When HfS2 (hafnium disulfide) (R-3m, No. 166) is calculated with HSE06+D3, the volume is 23 Å³ per atom.

When Ni3RuSi8 (Pm-3m, No. 221) ((001) biaxial strain, ε∥ = +2.4%, ε⊥ = 0) is calculated with PBEsol, the DOS within ~0.4 eV of EF is 0.257 states/eV per atom and the mean in-plane stress (negative in compression) is 7.780 GPa.

We ran HSE06 on Ni2ZrMg (Fm-3m, No. 225) (strained +2.25% in shear between [001] and [110]) and found that its DOS within ~0.2 eV of EF is 0.537 states/eV per atom, its mean Fermi speed is 6.173 10⁵ m/s, its strain-induced change in total energy is 1.288 meV atom⁻¹ and its shear stress is 1.291 GPa.

We ran PBEsol on anti-ThCr2Si2-type BiLa2O2 (strained +3.38% in shear between [001] and [100]) (remark: without LO-TO splitting) and found that its highest optical phonon frequency at Γ is 435 cm^-1.

We ran mBEEF on Ba2Zn2SiSn (P-6m2, No. 187) and found that its DOS within ~0.2 eV of EF is 0.251 states/eV per atom.

When L11 NiCu (R-3m, No. 166) is calculated with EAM (force field), the volume is 11 Å³ per atom.

We ran PBEsol on AlMoTi2N2 (Imm2, No. 44) and found that its DOS within ~0.2 eV of EF is 0.636 states/eV per atom, its Voigt–Reuss–Hill shear modulus is 80.39 GPa, its Young's modulus (Voigt–Reuss–Hill average) is 212.7 GPa, its polycrystalline Poisson's ratio ν (Hill average) is 0.323, its vL (polycrystal) is 7.301 km s⁻¹ and its polycrystalline shear wave velocity is 3.732 km s⁻¹.

We ran PBEsol on Pb2GaAlZn4Ba2 (Amm2, No. 38) (remark: without LO-TO splitting) and found that its highest optical phonon frequency at Γ is 245 cm^-1.

When ordered In0.5Ga0.5N (R-3m, No. 166) (at p = 3 GPa) is calculated with HSE12s, the calculated bandgap energy is 2.0 eV. As measured, In0.5Ga0.5N (alloy, wurtzite, P63mc) has a band gap of 1.75 eV (film, 295 K, optical absorption).

When Al3In2As3Sb2 (R3m, No. 160) is calculated with optB88-vdW (remark: doubtful: it includes the strain energy of another functional's geometry), the ΔHf is -0.3 eV/atom.

When CoTiSi (P-62m, No. 189) ([11-20] axis strained uniaxially by +1.2%) is calculated with r2SCAN, the volume is 13 Å³ per atom.

When AlGaNAs (R3m, No. 160) is calculated with HSE06, the DOS within ~0.2 eV of EF is 0.112 states/eV per atom.

We ran WC on ordered Hf0.5Zr0.5Mo2 (F-43m, No. 216) (at the lattice parameters of HfZrCo4) and found that its DOS within ~0.2 eV of EF is 0.588 states/eV per atom.

We ran r2SCAN on AlTa3C2 MAX phase (ε = +1.5% along [1-100], all other strain components zero) and found that its lowest ω_opt(Γ) (< 0 if imaginary) is 49.07 cm^-1.

We ran PET-OMAD-S (machine-learned potential) on ordered InSe0.5S0.5 (P2/m, No. 10) (remark: doubtful: it relaxed to a cell whose proportions differ from the given one's by over 8%) and found that its lowest ω_opt(Γ) (< 0 if imaginary) is 34.78 cm^-1.

When RhYTe (F-43m, No. 216) (at the lattice parameters of ScRhTe) is calculated with LDA, the calculated direct band gap is 1.178 eV.